First-principles data

We ran r2SCAN meta-GGA on IrPdGe2 (100) [Pmn2_1] (7.3 Å slab) and found that its E_surf is 1.6 J/m^2.
When a Pt_Pd center (site 1 of 3) in La2Pd4Ga3Al [C222] (1 out of 12) is calculated with SOGGA11 (remark: doubtful: it includes the strain energy of another functional's geometry), the energy of substitution is -0.4 eV.
When a C_N center (next to 3 Cr and 3 Ti) in CrTi2ZrN4 [R3m] (1 out of 16) is calculated with PBEsol+DMFT, the largest local d moment surviving at long times in the paramagnet is 2.247 μ_B and the largest instantaneous d-shell magnetic moment is 2.642 μ_B.
We ran MS-PBEl on a Te_Sb center (5-fold site) in a sheet of AuSb2S2 (1 out of 8) and found that its calculated gap between the highest occupied and lowest unoccupied levels is 0.000 eV.
When an Y_Sn center in Ca2SnO4 [Pbam] (1 out of 4) is calculated with r²SCAN+D3(BJ) (remark: doubtful: it includes the strain energy of another functional's geometry), the energy of substitution is -2.1 eV.
We ran r2SCAN meta-GGA on Ag2CuSnSe4 (100) [I-42m] (5.7 Å slab) and found that its average DOS within approximately ±0.2 eV of the Fermi level is 0.484 states/eV per atom.
When a Sn_Zr^0 center in ZrRu2Sn [P4/mmm] (cell size N_atoms = 32) is calculated with r2SCAN meta-GGA, the average outward displacement of the defect's nearest neighbors is -0.004 Å and the largest displacement magnitude among host-lattice atoms is 0.045 Å.
When Ca3SiN3 [R-3] is calculated with GGA-PBEsol, the elastic stiffness coefficient c33 is 141.8 GPa, the elastic stiffness coefficient c44 is 61.24 GPa, the highest phonon frequency at q = 0 for the cell used in the calculation is 718.5 cm⁻¹, the Voigt-Reuss-Hill Poisson ratio ν_VRH is 0.230, the longitudinal sound speed in the polycrystalline material is 7.544 km/s and the isotropic aggregate VS is 4.466 km/s.
When a Si_Ga center (5-fold site) in La2Pt4NiGa3 [C222] (1 out of 9) is calculated with OFR2, the average DOS within approximately ±0.4 eV of the Fermi level is 0.641 states/eV per atom.
When the (110) surface of Ti3FeIr2 [P4/mmm] (10.3 Å film) is calculated with r2SCAN meta-GGA, the calculated VBM–CBM gap is 0.0 eV.
When Fe2Co3Pt3Ni4 [P-1] is calculated with GGA-PBEsol, the heat of formation is -0.1 eV atom⁻¹.
When a Hg_Ag center in Ag4SSe [P4mm] (1 out of 16) is calculated with r2SCAN meta-GGA, the net spin magnetic moment per cell is 1 μ_B and the largest local spin magnetic moment μ_spin is 0.187 μ_B.
We ran PET-OMat-S+D3(BJ) (machine-learned potential) on Mo2Se3Te [C2/m] (remark: without LO-TO splitting) and found that its maximum zone-center phonon frequency (no LO-TO splitting) is 335 cm⁻¹.
We ran r²SCAN+rVV10 on B3PN2 [Cmcm] and found that its heat of formation is -0.7 eV atom⁻¹.
When Zn2SeTe [I-42d] is calculated with GGA-PBEsol, the bulk modulus K is 57 GPa.
When Ba2ZnH6 [Fmmm] is calculated with r2SCAN meta-GGA, the crystallographic density Dx is 4.650 g/cm³, the mean NN distance is 2.159 Å and the Zn–neighbour distance averaged over the 2 closest atoms is 1.660 Å.
When FrSnAs [P6_3mc] is calculated with GGA-PBEsol, the elastic stiffness coefficient c13 is 15.42 GPa, the elastic stiffness coefficient c33 is 45.64 GPa, the elastic stiffness coefficient c44 is 17.32 GPa, the Voigt-Reuss-Hill Poisson ratio ν_VRH is 0.252, the longitudinal sound speed in the polycrystalline material is 2.721 km/s and the isotropic aggregate VS is 1.567 km/s.
When Sn substituting for Ge (site 2 of 4) in Ta5V5Ge6 [Amm2] (1 in 12) is calculated with DFT-LDA (remark: doubtful: it includes the strain energy of another functional's geometry), the energy of substitution is 1.6 eV.
When Y2Cu2Ga (010) [C2/c] (5.4 Å slab) is calculated with HSE06 hybrid DFT, the calculated VBM–CBM gap is 0.0 eV.
We ran WC on Co substituting for Cu in Cu2Al2SSe3 [C2] (25% Co) and found that its net spin magnetic moment per cell is 2 μ_B and its largest local spin magnetic moment μ_spin is 1.674 μ_B.
We ran SG4 on ZrNb3C2N2 [P4/mmm] (remark: doubtful: it includes the strain energy of another functional's geometry) and found that its heat of formation is -1.0 eV atom⁻¹.
When Sr2Ca2Mg [I4/mmm] is calculated with r2SCAN meta-GGA, the heat of formation is 0.0 eV atom⁻¹.
When a 2D sheet of TaBSe [R-3m] (1 ML) is calculated with r2SCAN meta-GGA, the average DOS within approximately ±0.2 eV of the Fermi level is 0.181 states/eV per atom.
When a film with its surfaces parallel to the (110) planes of HfPdCu (around 7 angstroms thick, outermost copper swapped out for manganese) is calculated with HSE06 hybrid DFT, the workfunction is 4.5 eV.
We ran GGA-PBEsol on Ti4Zr2Co5Rh [I4/mmm] and found that its average DOS within approximately ±0.4 eV of the Fermi level is 0.911 states/eV per atom and its ΔE_mix vs. P4/mmm Ti2ZrCo3 and P4/mmm Ti2ZrRh3 is 8.382 meV atom⁻¹.
We ran r2SCAN meta-GGA on MgAg2SiS4 [I-42m] and found that its volume per atom is 22 Å^3/atom.
When Ca2LaNi (110) [P4mm] (5.0 Å slab) is calculated with HSE06 hybrid DFT, the workfunction is 2.7 eV.
We ran r2SCAN meta-GGA on an In_Rh^0 center in IrRhIn2 [P4/mmm] (cell size N_atoms = 32) and found that its average DOS within approximately ±0.4 eV of the Fermi level is 0.457 states/eV per atom.
When InBSb2 [P3m1] is calculated with MACE-MPA-0 (machine-learned potential), the G_VRH is 17.99 GPa, the E_VRH is 47.79 GPa, the elastic stiffness coefficient c11 is 58.52 GPa, the elastic stiffness coefficient c12 is 24.46 GPa, the elastic stiffness coefficient c13 is 49.18 GPa and the elastic stiffness coefficient c33 is 109.5 GPa.
We ran r2SCAN meta-GGA on GdSi [Pnma] and found that its volume per atom is 22 Å^3/atom. In experiments on it, the volume is 22.12 Å³/atom (diffraction).
When Zr4TiC5 (110) [I4/mmm] (4.6 Å slab) is calculated with GGA-PBEsol, the average DOS within approximately ±0.2 eV of the Fermi level is 0.144 states/eV per atom.
We ran SCAN on CsMgAgS2 [Cmme] (remark: doubtful: it includes the strain energy of another functional's geometry) and found that its heat of formation is -1.2 eV atom⁻¹.